formula	symmetry	case	functional	remark	result	experimental value
C20H8Cl2Mn2O8S2	#2	-	rVV10	-	K_0 13 GPa	-
Mn-Fe-Al compound MnFe14Al	#65	+0.5% uniaxial strain parallel to [001]	PBEsol	-	a-axis lattice constant 5.583 Å; unit-cell edge length b 7.911 Å; lattice constant c 7.946 Å; mass per unit volume 8.174 g/cm^3; average nearest-neighbor distance 2.408 Å; min. Al–1NN distance 2.421 Å	-
hafnium tantalum tungsten nitride Hf3Ta2WN6	#156	+3% uniaxial strain parallel to [11-20]	PBEsol	-	real refractive index (589 nm) 2.856; real refractive index (193 nm) 2.607	-
Sn5C4Si	#8	-	SevenNet-0 (machine-learned potential)	-	formation energy from the elements 0.68 eV/atom	-
rubidium lithium selenide RbLiSe	#129	+1.2% uniaxial strain parallel to [100]	PBEsol	-	static k value 8.6	-
Cu2CdGeS3Se	#8	-	PBEsol	-	Hill-averaged shear modulus G_H 28.06 GPa; VRH Young's modulus 75.00 GPa; ν_H 0.337; polycrystalline P-wave velocity 4.758 km s⁻¹; speed of sound (shear waves, polycrystal) 2.362 km s⁻¹	-
niobium boride Nb5B6	#65	biaxially strained by -2.4% in the (100) plane	r2SCAN	-	longest B–X distance (X = first-shell neighbor) 1.906 Å; lattice strain Δd/d_0 of the (100) planes 1.292 %	-
SrAg6As2	P4/mmm	at 3 GPa	PET-MAD-S 1.6 (machine-learned potential)	-	mean atomic volume 19.2 Å³ per atom	-
Hf5Ga3	P63/mcm	-	r2SCAN	-	mean atomic volume 19.4 Å³ per atom	volume = 19.48 Å³/atom (diffraction)
CdI2-type vanadium ditelluride	-	+3% biaxial strain in (0001), no Poisson relaxation	MS0	-	total magnetic moment per atom 0.46 μB per atom	-
Mn-Mo-Pt-Ni compound MnMoPtNi	#47	-	r2SCAN	doubtful	mass per unit volume 12.27 g/cm^3; average nearest-neighbor distance 2.659 Å; a-axis lattice constant 3.659 Å; unit-cell edge length b 3.859 Å; lattice constant c 3.879 Å; ⟨d_NN⟩ (Mn site, 12-fold coordination) 2.687 Å	-
C10H4N2S2	P-1	at 4 GPa	HSE06+D3(BJ)	-	mean atomic volume 10.4 Å³ per atom	C10H4N2S2 (P-1) at ambient pressure: volume = 12.78 Å³/atom (173 K, diffraction)